Computed values

monoclinic MnSb2S4 in C2/m, +1.5% biaxial strain in the (001) plane, other dimensions held
functional: rev-vdW-DF2
calculated E_gap: 0.36 eV
observed: unstrained MnSb2S4 (phase not stated): band gap 1.0 eV (600 to 750 K, thermal gap, electrical conductivity)

LuFe2O4 in C2/m, -1% biaxial strain in the (001) plane
functional: GGA-PBE
remark: doubtful: the gap is so narrow that the bands may be crossed or inverted
calculated E_gap: 0.02 eV
observed: LuFe2O4 (R-3m): optical gap 0.5 eV (roughly, the onset of charge transfer from Fe²⁺ to Fe³⁺, at an unstated temperature, from optical transmittance, on a single crystal)

tetragonal Mn3Ga, uniaxial strain ∥ [100]: +3%
functional: GGA-PBE
calculated E_gap: 0.00 eV
observed: unstrained Mn3Ga (tetragonal DO22, I4/mmm): band gap 0 eV (a metal, no gap)

PdAg3Au2Sn2 in Pm, +1% (010) biaxial strain, out-of-plane dimension fixed
functional: GGA-PBE
calculated E_gap: 0.00 eV

ScInO3 in P63/mmc
functional: rSCAN
calculated E_gap: 2.40 eV

ScAlP2 in P3m1
functional: GGA-PBE
calculated E_gap: 1.66 eV

Co2Ni in Cm, +3% strain along the [001] axis, no transverse cell relaxation
functional: r²SCAN
calculated E_gap: 0.00 eV

AlBN2 in P3m1, (0001) plane strained biaxially by -2.4%
functional: r²SCAN
calculated E_gap: 4.41 eV

In2GaAlAs4 in Pmm2, (100) plane strained biaxially by -0.8%
functional: HSE
calculated E_gap: 1.16 eV

GeBi4Te7 in P-3m1
functional: HSE03
calculated E_gap: 0.64 eV
observed: band gap 0.21 eV (electrical resistivity)

Mg3Ti2O7 in Cmc21
functional: GGA-PBEsol
calculated E_gap: 2.89 eV

IrAl in P3m1, (0001) plane strained biaxially by -1%
functional: r²SCAN
calculated E_gap: 0.00 eV

HfSnSSe3 in P3m1, (0001) plane strained biaxially by -1.5%
functional: LDA
calculated E_gap: 0.18 eV

Ti3GeO8 in Cm
functional: GGA-PBEsol
calculated E_gap: 2.40 eV

VSn2S6, sheet
functional: GGA-PBE
remark: doubtful
calculated E_gap: 0.00 eV

CdZnS2 in P-4m2, (001) plane strained biaxially by +0.75%
functional: mBJ
calculated E_gap: 3.04 eV